First-principles data

With LDA, we obtain for the (11-20) face of hexagonal YSc in P-6m2, hexagonal (d_slab = 6.9 Å) a work function of 3.12 eV.
With GGA-PBEsol, we obtain for tetragonal Ti₄AgCu in P4/mmm, tetragonal a volume of 15.7 Å³ per atom.
When ZrN (Fm-3m) is measured, the volume is 11.99 Å³/atom (diffraction). With PET-OMat-S (machine-learned potential), we obtain for orthorhombic ZrN in Immm, orthorhombic a volume of 12.1 Å³ per atom.
When GeSe (Pnma) is measured, the electron affinity is 4.27 eV (ionisation energy less the band gap). With GGA-PBEsol, we obtain for a sheet of α-GeSe in Pnma (4 layers) an electron affinity of 3.75 eV.
With r²SCAN, we obtain for Cl substituting for Se (next to 1 Mg and 3 Zn) in MgZn2SeTe2 in Cm (25% Cl) a lattice constant a of 16.23 Å, a lattice constant b of 4.359 Å and a lattice constant c of 10.19 Å.
With GGA-PBE, we obtain for the (100) surface of Zn5S4Te in I-4m2 (5.9 Å film) (remark: doubtful: the cells may differ in a second way, such as a distortion that only some of them made, so their differences needn't come from the stated change) an electron affinity of 3.64 eV.
Calculations on monoclinic RuPt₂RhNi₂ in C2, monoclinic with SevenNet-0 (machine-learned potential) yield an energy of formation of 0.02 eV per atom.
Calculations on Ag-site Au in tetragonal Ti₂Ag in I4/mmm, tetragonal (substitution level 1/9) with LDA yield a substitution energy of -0.89 eV.
Calculations on a (0001)-oriented film of NbSi₂ (~9 Å thick, outermost Nb replaced by Ta) with r²SCAN yield a work function of 4.14 eV.
With PW91, we obtain for the (1 1 0) face of zinc-blende InBi (d_slab = 4.8 Å) an ionization potential of 4.29 eV.
Calculations on the (0 1 0) face of monoclinic SnGeSb₂Te₅ in Cm, monoclinic (d_slab = 9.3 Å) with r²SCAN yield a surface energy of 0.21 J/m².
With GGA-PBE, we obtain for the (10-10) surface of delafossite AgInO2 in R-3m (3.9 Å film) a mean distance to the nearest neighbour of 2.049 Å, a distance between the film's outermost nuclei of 2.967 Å and a shortest distance between two atoms of 1.955 Å.
Calculations on the (0 1 0) face of monoclinic Ba₂LaNbO₆ in C2/m, monoclinic (d_slab = 9.2 Å) with GGA-PBE yield an electron affinity of 2.91 eV.
Calculations on orthorhombic TiSi in Cmmm, orthorhombic with GGA-PBE yield a density of states within about 0.4 eV of the Fermi level of 0.620 states/eV per atom.
When undoped CaF2 (Fm-3m) is measured, the band gap is 12.0 eV. Calculations on neutral interstitial H in tetragonal CaF₂ in I4/mmm, tetragonal (biaxially strained by +1.5% in the (001) plane, cell of 24 atoms) with PBE0@PBE yield a computed widest gap near the Fermi level of 5.816 eV, a computed gap between filled and empty levels of 5.816 eV, a net spin moment of the cell of 1 μB and a largest spin moment on one atom of 0.258 μB.
Calculations on the (1 0 0) face of orthorhombic TiSiGe in Fdd2, orthorhombic (d_slab = 3.7 Å) with GGA-PBEsol yield a density of states within about 0.2 eV of the Fermi level of 0.652 states/eV per atom.
With vdW-DF-cx, we obtain for a neutral vacant N site (next to 2 Hf and 4 Zr) in monoclinic Hf₃Zr₂N₅ in C2/m, monoclinic (pure-element reservoirs, 30-atom supercell) (remark: doubtful: it includes the strain energy of another functional's geometry) a defect formation energy of 4.07 eV.
Calculations on tetragonal HfZrSiGeO₈ in I-4, tetragonal with GGA-PBEsol (remark: doubtful: it includes the strain energy of another functional's geometry) yield an energy of mixing from HfZrGe2O8 and HfZrSi2O8 in the I-4 structure of 5.386 meV/atom.
With GGA-PBEsol, we obtain for the (0 0 1) face of monoclinic SiGe in C2/c, monoclinic (d_slab = 7.2 Å, hydrogen termination) a computed smallest direct gap of 0.996 eV.
With PET-OMat-S (machine-learned potential), we obtain for S-site As in rhombohedral Pb₄SSeTe₂ in R3m, rhombohedral (substitution level 1/4) a substitution energy of 1.29 eV.
Calculations on the (0 0 1) face of rock-salt LaSe (d_slab = 9.2 Å) with GGA-PBEsol yield a work function of 2.43 eV.
Experimentally, Co2P (Pnma) has a volume of 10.92 Å³/atom (diffraction). Calculations on hexagonal Co₂P in P-62m, hexagonal with GGA-PBE yield a volume of 10.7 Å³ per atom.
With r²SCAN, we obtain for a sheet of MoSeTe in P-3m1 (3 layers) a computed smallest direct gap of 1.337 eV.
Calculations on Si-site Al in cubic Si₄Ge₃C in P-43m, cubic (12.5% Al-doped) with GFN1-xTB (tight binding) yield a density of states within about 0.4 eV of the Fermi level of 0.300 states/eV per atom.
Experiment gives bulk NbS2 (2H, P63/mmc) a band gap of 0 eV (a metal, no gap). With PBE+D2, we obtain for a 2D sheet of trigonal NbS₂ in P-3m1, trigonal (1L) a computed band gap of 0.00 eV.
Calculations on As-site P (site 1 of 5) in trigonal In₃Ga₃As₅Sb in P3m1, trigonal (substitution level 1/20) with r²SCAN yield a lattice constant a of 4.210 Å, a lattice constant c of 20.77 Å, a mean distance from the doped site to its 4 nearest neighbours of 2.505 Å and a change in volume per atom of -0.448 %.
With GGA-PBEsol, we obtain for a neutral As self-interstitial in monoclinic Sb₂AsS₂ in C2/m, monoclinic (simulation box of 30 atoms) a density of states within about 0.4 eV of the Fermi level of 0.192 states/eV per atom.
With r²SCAN, we obtain for the (11-20) face of hexagonal TiClF in P6₃/mmc, hexagonal (d_slab = 8.1 Å) (remark: doubtful: it includes the strain energy of another functional's geometry) a surface energy of -0.37 J/m².
With rev-vdW-DF2, we obtain for Te-site P (next to 3 Sc) in trigonal Sc₂Ge₂Te₅ in P-3m1, trigonal (substitution level 1/20) (remark: doubtful) a lattice constant c of 17.00 Å.
With PBE+D3(BJ), we obtain for WMoTe4 in Cm a volume of 24.2 Å³ per atom.
Calculations on the (110) surface of L10 NiFe in P4/mmm (8.7 Å film) with GGA-PBE yield a net moment of 1.72 μB per atom.
Calculations on orthorhombic WCoIr in Imma, orthorhombic with GGA-PBEsol yield a net moment of 0.33 μB per atom.